DFT results

According to MACE-MPA-0 (machine-learned potential), Fe2Pd5 (C2/c) has a cell volume per atom of 14.7 Å³ per atom.

At the MACE-MPA-0 (machine-learned potential) level, Sc2TaNbO8 (Pnc2) (-1.2% biaxial strain in the (001) plane) shows a cell volume per atom of 11.7 Å³ per atom.

At the GGA-PBEsol level, hafnium vanadium oxide (HfVO₄) (P4̄2₁m, No. 113) shows a cell volume per atom of 11.1 Å³ per atom.

According to PET-MAD-S 1.6 (machine-learned potential), rubidium niobium iodide (Rb₂NbI₆) (Fm3̄m, No. 225) has a cell volume per atom of 41.7 Å³ per atom.

According to rev-vdW-DF2, TaCoTe2 (P21/c) (at 1.5 GPa) has a cell volume per atom of 21.6 Å³ per atom. Experimentally, TaCoTe2 (P21/c) at ambient pressure has a volume of 22.21 Å³/atom (298 K, diffraction).

According to r²SCAN+D3(BJ)-ATM, BaCuSO (Pmmm, No. 47) (+0.75% uniaxial deformation along [001]) has a cell volume per atom of 19.9 Å³ per atom.

At the r2SCAN meta-GGA level, ordered In₀.₆Al₀.₄As₀.₄Sb₀.₆ (Cm, No. 8) shows a cell volume per atom of 30.0 Å³ per atom.

At the GGA-PBEsol level, the Co-Sn-Al compound Co₆Sn₅Al (Cmmm, No. 65) shows a cell volume per atom of 14.3 Å³ per atom.

According to r2SCAN meta-GGA, the Co-Pt-Pd compound Co₂Pt₃Pd₂ (C2/m, No. 12) (antiferromagnetic order between adjacent (010) planes) (remark: doubtful: the cell isn't fully relaxed) has a cell volume per atom of 14.4 Å³ per atom.

According to OFR2, orthorhombic Ti₃Sn has a cell volume per atom of 17.5 Å³ per atom.

At the PET-OMat-S (machine-learned potential) level, the Ce-Fe-Ga compound CeFeGa₂ (Cmcm, No. 63) shows a cell volume per atom of 18.5 Å³ per atom.

According to OFR2, calcium iridium gallium oxide (Ca₂IrGaO₆) (C2/m, No. 12) has a cell volume per atom of 11.3 Å³ per atom.

According to r2SCAN meta-GGA, Pb₃Ti₂O₅F₄ (I4/mmm, No. 139) (at 16 GPa) has a cell volume per atom of 11.6 Å³ per atom.

At the r²SCAN+rVV10 level, titanium tungsten selenide (TiWSe₄) (P2/m, No. 10) shows a cell volume per atom of 21.1 Å³ per atom.

At the GGA-PBEsol level, high-temperature V₃O₅ (C2/c, No. 15) (at 7.5 GPa) shows a cell volume per atom of 9.6 Å³ per atom. As measured, V3O5 (C2/c) at ambient pressure has a volume of 10.17 Å³/atom (diffraction).

According to vdW-DF2, Cs2TlBiCl6 (Fm-3m) has a cell volume per atom of 38.0 Å³ per atom.